Compound, Symmetry, System, Method, Cell volume per atom [Å³ per atom], expt.
tetragonal Mg4ZnCdAs4, P-4m2, 1 + 1 superlattice, PBE, 21, -
orthorhombic ordered Cd0.5Zn0.5O, Pmc21, -, PBEsol, 14, -
rhombohedral Pt3SnPbTeS, R3m, 1 + 1 superlattice, PBE, 24, -
orthorhombic NaAgAu2O2, Cmme, 1 + 1 superlattice, AM05, 18, -
tetragonal NbW, P4/nmm, 2 + 2 superlattice, PBE, 17, -
monoclinic SnPbCSi, Pm, 4 + 4 superlattice, PET-OMAD-S (machine-learned potential), 22, -
YGe2, P6/mmm, -, PET-OMat-S (machine-learned potential), 22, -
ThPS, P4/nmm, -, PBEsol, 21, -
trigonal PdCuInBi, P3m1, -, r2SCAN+rVV10, 20, -
monoclinic Pd2BiAsBr2, P21, -, PBE, 26, -
cinnabar-type CdTe, P3221, -, PBE, 32, CdTe (F-43m): volume = 34.01 Å³/atom (diffraction)
Cs2AgBi, Cmcm, -, PBE, 46, -
monoclinic Si4C2SnGe, Pm, 2 + 2 superlattice, PET-OMat-S (machine-learned potential), 17, -
CdHgS2, P3m1, 4 + 4 superlattice, Stillinger-Weber (force field), 25, -
MnFeCo4Ni2, P3m1, 1 + 1 superlattice, MEAM (force field), 11, -
rhombohedral ScInB2O6, R-3, 1 + 1 superlattice, PBEsol, 10, -
CuTaO3, R-3c, -, SevenNet-0+D3(BJ) (machine-learned potential), 11, -
orthorhombic CaCl2, Pnnm, -, PBEsol, 27, volume = 28.09 Å³/atom (diffraction)
trigonal Co3Ni3N2, P321, 1 + 1 superlattice, PBEsol, 9, -
orthorhombic AsSI, Pnma, -, PET-OMat-S+D3(BJ) (machine-learned potential), 27, -
orthorhombic Ba2ZrTiO6, Pmm2, -, PBEsol, 14, -
monoclinic TiSiN2O, Cc, -, PBE, 14, -
tetragonal ordered Si0.5Ge0.5, I-4m2, 3 + 3 superlattice, PET-OMat-S (machine-learned potential), 22, -
monoclinic PdNiSiGe, Pm, 1 + 1 superlattice, MACE-MPA-0 (machine-learned potential), 14, -
Ru4Zn2SnGe, P4/mmm, 2 + 2 superlattice, optB88-vdW, 15, -
ferroelectric LiNbO3, R3c, -, PBE, 11, "volume = 10.62 Å³/atom (293 K, diffraction)"
rhombohedral ScTlS2, R-3m, -, PBE, 24, -
hexagonal IrPt, P-6m2, 3 + 3 superlattice, CHGNet 0.3.0 (machine-learned potential), 15, -
trigonal SrCd2As2, P-3m1, -, r2SCAN, 26, -
rhombohedral MgSeO, R3m, -, PBEsol, 16, -
MoWN2, P3m1, 4 + 4 superlattice, PBEsol, 10, -
rhombohedral B4AsPSb2, R3m, 2 + 2 superlattice, PET-OMAD-S (machine-learned potential), 15, -